| formula | space group | case | functional | remark | computed band gap [eV] | observed |
|---|---|---|---|---|---|---|
| cubic KNa₂Sb | Fm3̄m | start: r²SCAN | GW (G0W0@r²SCAN) | - | 2.03 | band gap = 1.0 eV |
| orthorhombic Ca₅Sb₂Te₂ | Cmce | - | HSE06 | - | 1.31 | - |
| hexagonal GaAlTe₂ | P6̄m2 | - | HSE06 | - | 1.73 | - |
| trigonal barium cadmium niobate | P3̄m1 | - | HSE06 | - | 4.49 | - |
| monoclinic Ca₂Zr₃O₈ | C2/m | - | DD-r²SCANH with spin-orbit coupling | - | 6.69 | - |
| cubic V₇W | Im3̄m | - | r²SCAN | - | 0.00 | - |
| trigonal CaIr₂O₆ | P3̄1m | - | HSE06 | - | 1.46 | - |
| orthorhombic RhGeTe | Pbca | - | r²SCAN+rVV10 | - | 0.36 | - |
| orthorhombic Sc₂SnO₅ | Amm2 | - | r²SCAN | - | 3.43 | - |
| rhombohedral Sc₄BS₃ | R3̄m | - | LDA | - | 0.00 | - |
| tetragonal CuGa₂AsTe₂ | I4̄m2 | - | DD-RSH-CAM with spin-orbit coupling | - | 0.97 | - |
| YMoN3 | C2/c | start: r²SCAN | GW (G0W0@r²SCAN) | - | 3.09 | - |
| tetragonal Rb₂LiTbCl₆ | I4/m | - | r²SCAN | 4f levels left out | 5.65 | - |
| rhombohedral Sc₅GeTe₄ | R3̄m | - | r²SCAN+rVV10 | - | 0.00 | - |
| Sr14Nb6O29 | P1 | - | HSE06 | - | 4.54 | - |
| monoclinic Hg₂Sn₂Sb₃As | C2 | - | HSE06 | - | 0.00 | - |
| monoclinic zinc tungstate | P2/c | start: r²SCAN | GW (G0W0@r²SCAN) | - | 4.66 | - |
| monoclinic erbium disilicate | C2/m | - | HSE06 | 4f levels left out | 6.59 | - |
| rhombohedral Zn₂InSbO₆ | R3 | - | HSE06 | - | 3.09 | - |
| NaPbF3 | Pnma | - | HSE06 | - | 5.80 | - |
| cubic Zr₃SnO₈ | P4̄3m | - | DD-RSH-CAM with spin-orbit coupling | - | 6.69 | - |
| triclinic aluminium vanadate | P1̄ | - | r²SCAN+U | - | 3.51 | - |
| monoclinic SrZrGe₂O₇ | C2 | - | HSE06 | - | 5.81 | - |
| YNiAl3 | Pnma | - | r²SCAN | - | 0.00 | - |
| rhombohedral ErBiO₃ | R3c | - | HSE06 | 4f levels left out | 4.44 | - |
| hexagonal Ba₃Ir(CN)₃ | P6₃/m | - | G0W0 with spin-orbit coupling | - | 1.50 | - |
| orthorhombic K₃AsSe₄ | Pnma | - | HSE06 | - | 2.31 | - |
| hexagonal Ba₂Mn₂Sb₂O | P6₃/mmc | - | HSE06 | - | 1.33 | band gap = 0.59 eV (single crystal, transport gap) |
| NaCdPO4 | Pnma | - | r²SCAN | - | 3.75 | - |
| rhombohedral Bi₃MgO₆ | R3̄ | - | r²SCAN | - | 0.00 | - |
| O3-NaScO2 | R-3m | - | HSE06 | - | 5.83 | - |
| monoclinic Ag₂HgSnSeS₃ | Cm | - | HSE06 | - | 0.81 | - |